Computed values

compound	symmetry	case	functional	remark	result	experimental value
LuS2Tl	R-3m	(11-20) surface, 3.9 Å thick film	DFT (r2SCAN)	-	electron affinity 3.01 eV	-
Al2OTi6	Fm-3m	neutral v(Ti) defect, 36-atom simulation cell, with respect to the elemental phases	MACE-MPA-0 (machine-learned potential)	-	formation energy 1.98 eV	-
Co2NiTe6	P-31m	freestanding sheet, 1-layer-thick film	DFT (r2SCAN)	-	work function 5.06 eV	-
InPbRu	Imma	-	PET-OMAD-S (machine-learned potential)	-	formation energy 0.22 eV/atom	-
O3-sodium cobalt oxide	R-3m	(11-20) surface, 8.7 Å thick film	PET-OMat-S+D3(BJ) (machine-learned potential)	-	surface energy 1.55 J/m2	-
Pt3Pd2	I4/mmm	(110) surface, 7.8 Å film	WC	doubtful: it includes the strain energy of another functional's geometry	surface energy 2.07 J/m2	-
GeH3In3Sn2Sr3	R3	-	DFT-PBEsol	-	bulk modulus 42 GPa	-
Hf4N2SZn	P-6m2	Se(N) defect, substitution level 1/8	DFT-PBEsol	-	density of states within about 0.4 eV of the Fermi level 0.353 states/eV per atom	-
ordered Sr0.5Ca1.5AuO2Cl	Pm	-	DFT-PBEsol	-	volume 19.2 Å³/atom	-
rock-salt yttrium antimonide	Fm-3m	-	PET-OMat-S (machine-learned potential)	-	volume 29.9 Å³/atom	volume = 29.28 Å³/atom (diffraction)
Au6Ca3GeSi5	Fmm2	-	PET-OMat-S (machine-learned potential)	-	bulk modulus 86 GPa	-
AuPt2Sr6	P-31m	-	DFT-PBEsol	-	volume 37.3 Å³/atom	-
MnFeZrSi2	I-4m2	-	r2SCAN+rVV10	-	density of states within about 0.4 eV of the Fermi level 0.438 states/eV per atom; spin polarisation near the Fermi level 19.16 %; largest spin moment on one atom 2.755 μB	-
YCu3Al2	P6/mmm	neutral Y-on-Al antisite, 54-atom cell, from the pure elements	DFT (r2SCAN)	-	formation energy 1.95 eV	-
Ta2Fe3Sn	P63/mmc	-	DFT (r2SCAN)	-	density of states within about 0.4 eV of the Fermi level 0.769 states/eV per atom; spin polarisation near the Fermi level 41.83 %; largest spin moment on one atom 2.383 μB	-
Ta3Te4	P63/m	(0001) surface, 3.6 Å thick film	hybrid DFT (HSE06)	-	density of states within about 0.2 eV of the Fermi level 0.565 states/eV per atom	-
As3MgRh6Si	P-6m2	neutral v(As) defect, 33-site supercell	DFT-PBEsol	-	density of states within about 0.4 eV of the Fermi level 0.482 states/eV per atom	-
CoGe2LaSi	Fmm2	-	MACE-MPA-0 (machine-learned potential)	-	elastic constant C44 61.46 GPa; Poisson's ratio (Hill average) 0.281; longitudinal speed of sound in a polycrystal 5.188 km/s; transverse speed of sound in a polycrystal 2.864 km/s; elastic Debye temperature 361.4 K	-
Al5NbNi2	I4/mmm	(100) surface, 7.9 Å thick film	DFT-PBEsol	-	density of states within about 0.2 eV of the Fermi level 0.364 states/eV per atom	-
WO3	P4/nmm	Si substituting for W, 1 in 8	DFT-PBEsol	-	net spin moment of the cell 1.989 μB; largest spin moment on one atom 0.685 μB	-
Ge2N4Zr	Cc	Sc(Zr) defect, substitution level 1/4	GAM	doubtful	calculated widest gap near the Fermi level 1.138 eV	-
ordered NaBr0.2I0.8	I4/mmm	(100) surface, 9.0 Å thick film	DFT-PBEsol	-	ionization potential 5.62 eV	-
Cu6Zn5Al	Cmmm	(010) surface, 12.6 Å film	SOGGA	-	work function 4.77 eV	-
L12 Ir3Nb	-	Co(Ir) defect, Co doping level: 8.33%	DFT (r2SCAN)	-	density of states within about 0.4 eV of the Fermi level 0.404 states/eV per atom	-
PdSe6WZr	-	As(Se) defect (site 4 of 6) in a sheet, substitution level 1/18	DFT (LDA)	doubtful: it includes the strain energy of another functional's geometry	substitution energy 0.72 eV	-
O6TiZr2	P42/mnm	(100) surface, 7.1 Å thick film	DFT-PBEsol	-	ionization potential 7.50 eV	-
GeN2Sr	P21/c	-	PET-MAD-S 1.6 (machine-learned potential)	without LO-TO splitting	highest zone-center phonon 852 cm-1	-
copper germanium sulfide	Imm2	(100) surface, 9.4 Å thick film	N12	-	calculated smallest direct gap 0.383 eV	bulk Cu2GeS3 (Cc): band gap = 1.59 eV (exciton photoluminescence)
AlCuFe	P4/nmm	-	SCAN+rVV10	doubtful: it includes the strain energy of another functional's geometry	formation energy -0.28 eV/atom	-
L12 InPt3	Pm-3m	(111) surface, 9.2 Å thick film	DFT (r2SCAN)	-	mean distance to the nearest neighbour 2.789 Å; distance between the film's outermost nuclei 7.323 Å; shortest distance between two atoms 2.780 Å	-
Y2Sc5InN8	P4/mmm	neutral In-on-Sc antisite (site 2 of 2), 32-atom cell, from the pure elements	DFT (LDA)	doubtful: it includes the strain energy of another functional's geometry	formation energy 4.56 eV	-
Si4C	I41/amd	As substituting for Si (next to 2 C), 1 in 40	DFT (r2SCAN)	-	lattice constant c 25.43 Å; change in volume per atom 0.533 %	-